When CuSbS2 (Pnma) is measured, the optical gap is 1.5 eV (surface oxidised to antimony oxide, optical measurements). We ran G₀W₀@HSE06 on chalcostibite CuSbS2 (Pnma) (on the r2SCAN+rVV10 structure) and found that its calculated band gap E_g is 1.8 eV.
When tetragonal lanthanum oxide chloride (at the r²SCAN equilibrium geometry) is calculated with G₀W₀@r2SCAN, plus r2SCAN's shift by spin-orbit coupling, the calculated band gap E_g is 6.4 eV.
When TlCe4S8 (C2/m, monoclinic) is calculated with HSE, the calculated band gap E_g is 1.2 eV.
When Pu2F5 (Ibam, orthorhombic) is calculated with HSE, the calculated band gap E_g is 0.2 eV.
When Rb2Pu3Se6 (C2/m) is calculated with HSE, the calculated band gap E_g is 0.6 eV.
When La2MgZrO6 (P21/c) is calculated with GW (G₀W₀@r2SCAN), the calculated band gap E_g is 6.5 eV.
We ran G₀W₀@HSE06 on K2CuGa3Se6 (C2/c, monoclinic) (at the r2SCAN+rVV10 geometry) and found that its calculated band gap E_g is 3.1 eV.
When VTe (P4/nmm) is calculated with HSE, the calculated band gap E_g is 0.6 eV.
Measurements on Pb2V2O5(SeO3)2 (triclinic) find a band gap of 2.39 eV. When Pb2V2O5(SeO3)2 (P-1, triclinic) (at the r²SCAN equilibrium geometry) is calculated with G₀W₀@r2SCAN, the calculated band gap E_g is 4.0 eV.
We ran HSE on K2MgOs3O12 (R-3m, rhombohedral) and found that its calculated band gap E_g is 0.5 eV.
We ran HSE on Na3MgF6 (R-3) and found that its calculated band gap E_g is 0.4 eV.
When delafossite copper(I) aluminate (R-3m, rhombohedral) (at the r²SCAN equilibrium geometry) is calculated with G₀W₀@r2SCAN, the calculated band gap E_g is 3.4 eV.
When Ag3Sc3NpS8 (R-3m, rhombohedral) is calculated with r²SCAN, the calculated band gap E_g is 1.0 eV.
Experimentally, AgGaSe2 (I-42d) has a band gap of 1.8 eV (chalcopyrite, 298 K). We ran evGW0 on chalcopyrite silver gallium diselenide (at the r²SCAN equilibrium geometry) and found that its calculated band gap E_g is 1.8 eV.
We ran r2SCAN+U on Li3Cr2O5 (P-1, triclinic) and found that its calculated band gap E_g is 0.5 eV.
Experiment gives Cu2CdSnS4 (I-42m) a band gap of 1.4 eV (tetragonal). When stannite-type CCdTS is calculated with GW (G₀W₀@HSE06), the calculated band gap E_g is 1.3 eV.
We ran HSE on SrPdAsO6 (P312, trigonal) and found that its calculated band gap E_g is 0.1 eV.
When a random alloy of B0.946Ga0.054N (P63/mmc) is calculated with HSE (remark: The cell didn't keep the structure that is given, since its layers have bonded to each other (one Ga-N contact between them has closed from 3.33 to 2.06 Å), so its values are those of a distorted form), the calculated band gap E_g is 5.3 eV.
When half-Heusler HfRhSb is calculated with GW (G₀W₀@r2SCAN), the calculated band gap E_g is 1.4 eV.
Measurements on BiCu3S3 (P212121) find an optical gap of 1.45 eV (approximate value). We ran G₀W₀@r2SCAN, plus r2SCAN's shift by spin-orbit coupling on wittichenite (BiCu3S3) (at the r²SCAN equilibrium geometry) and found that its calculated band gap E_g is 1.2 eV.
Experimentally, DyNiSb (F-43m) has a band gap of 0.13 eV (quoted experiment). We ran G₀W₀@r2SCAN on half-Heusler DyNiSb (at the r²SCAN equilibrium geometry) (remark: 4f levels left out) and found that its calculated band gap E_g is 0.6 eV.
We ran HSE on GaMo4Se8 (F-43m, cubic) and found that its calculated band gap E_g is 1.0 eV.
We ran r²SCAN on SbTe3O8 (Ia-3, cubic) and found that its calculated band gap E_g is 0.3 eV.
When a random alloy of Pb0.622Sn0.378Se (Fm-3m) is calculated with HSE, the calculated band gap E_g is 0.3 eV.
We ran HSE on Ba3PaO6 (R-3, rhombohedral) and found that its calculated band gap E_g is 0.5 eV.
Experimentally, Cu2ZnSn(S0.25Se0.75)4 (alloy, kesterite, I-4) has an optical gap of 1.1 eV (film, solar cell absorber, S/(S+Se) ratio by EDS, external quantum efficiency). We ran GW (G₀W₀@HSE06) on Cu2ZnSnSe3S (P1, triclinic) and found that its calculated band gap E_g is 1.2 eV.
Experiment gives PtAs2 (Pa-3) a band gap of 0.8 eV (thermal gap). When PtAs2 (Pa-3) (on the r2SCAN structure) is calculated with G₀W₀@HSE06, the calculated band gap E_g is 0.6 eV.
Experimentally, Cu2ZnGeS4 (I-42m) has a band gap of 2.25 eV (stannite, 300 K, direct). We ran GW (G₀W₀@r2SCAN) on stannite Cu2ZnGeS4 (I-42m) and found that its calculated band gap E_g is 1.6 eV.
We ran r²SCAN on neptunium(III) fluoride (P6_3/mmc, hexagonal) and found that its calculated band gap E_g is 1.9 eV.
We ran r2SCAN+U+rVV10 on LiPbCu2Cl6 (C2, monoclinic) and found that its calculated band gap E_g is 0.2 eV.
As measured, LaCuOTe (P4/nmm) has a band gap of 2.31 eV (P4/nmm, 298 K, bulk). We ran G₀W₀@PBE on LaCuOTe (P4/nmm) (on the r2SCAN structure) and found that its calculated band gap E_g is 2.3 eV.
Experimentally, Ag2MoO4 (Fd-3m) has an optical gap of 3.38 eV (the highest of five samples, the lowest being 3.30 eV, at an unstated temperature, by diffuse reflectance, on a powder). When beta-silver(I) molybdate (at the r²SCAN equilibrium geometry) is calculated with G₀W₀@r2SCAN, plus r2SCAN's shift by spin-orbit coupling, the calculated band gap E_g is 3.8 eV.